Formula	Symmetry	System	Functional	Remark	Result	expt.
Al4GaAs5	Imm2	-	PET-OMat-S (machine-learned potential)	-	GH 39.80 GPa; E_Hill 99.22 GPa; Poisson's ratio (Hill) 0.246; empirical Vickers hardness estimate 6.010 GPa; longitudinal sound velocity vl (polycrystalline) 5.517 km/s; polycrystalline shear wave velocity 3.200 km/s	-
CrCsS2 (11-20)	R-3m	thickness t = 5.5 Å	DFT-PBEsol	-	vacuum work function 2.75 eV	-
WTa2CN2 (010)	Amm2	thickness t = 17.5 Å	DFT-r2SCAN	-	γ_surf 3.58 J/m²	-
In2H2Cl3F	Fmmm	-	PET-MAD-S 1.6 (machine-learned potential)	-	formation energy per atom -0.95 eV/atom	-
CaIn2	P63/mmc	(11-20) surface, 9.7 Å film	DFT-r2SCAN	-	vacuum work function 4.09 eV	-
R8 Si	R-3	(11-20) surface, 16.5 Å film, hydrogen-capped	DFT-PBE	-	electron affinity 4.09 eV	-
Pb2SSe	P4/nmm	point defect P_S, dopant: P, 25%	DFT-r2SCAN	-	theoretical largest gap near EF 0.304 eV; theoretical HOMO-LUMO gap 0.000 eV	undoped PbS0.5Se0.5 (alloy, Fm-3m): band gap = 0.33 eV (300 K)
Ti2NCl (11-20)	P-6m2	thickness t = 7.5 Å	DFT (LDA)	-	vacuum work function 3.33 eV	-
Al3P2As (010)	Imm2	thickness t = 11.8 Å	WC	doubtful: it includes the strain energy of another functional's geometry	γ_surf 0.97 J/m²	-
ZnPbSeTe	R3m	free-standing 2D crystal, 1-layer-thick film	PBE+D3(BJ)	-	theoretical minimum vertical band gap 1.238 eV	-
W3MoTe8	Pm	neutral point defect V_Te (site 3 of 8), 24-site supercell	optB88-vdW	-	N(E) within ~0.4 eV of EF 0.390 states/eV per atom	-
SnPS3	R-3	free-standing 2D crystal, 2 layers thick	DFT-PBEsol	-	ionization potential 5.73 eV	-
β-V2N	-	neutral point defect v_N (site 1 of 2), 27-site supercell	DFT-PBEsol	-	N(E) within ~0.4 eV of EF 0.668 states/eV per atom	-
TiO2-II	Pbcn	(001) surface, 9.8 Å film	SevenNet-0 (machine-learned potential)	-	γ_surf 0.89 J/m²	TiO2 (rutile, P42/mnm): mean surface energy = 2.2 J/m² (surface enthalpy)
HfTe5	Cmcm	neutral point defect V_Te (next to 1 Hf and 5 Te), Te-rich limit, 36-atom supercell	r²SCAN+D3(BJ)	doubtful	formation enthalpy 1.03 eV	-
GaIn3Al2N6	Cm	-	DFT-PBEsol	-	volume per atom 12.9 Å³/atom	-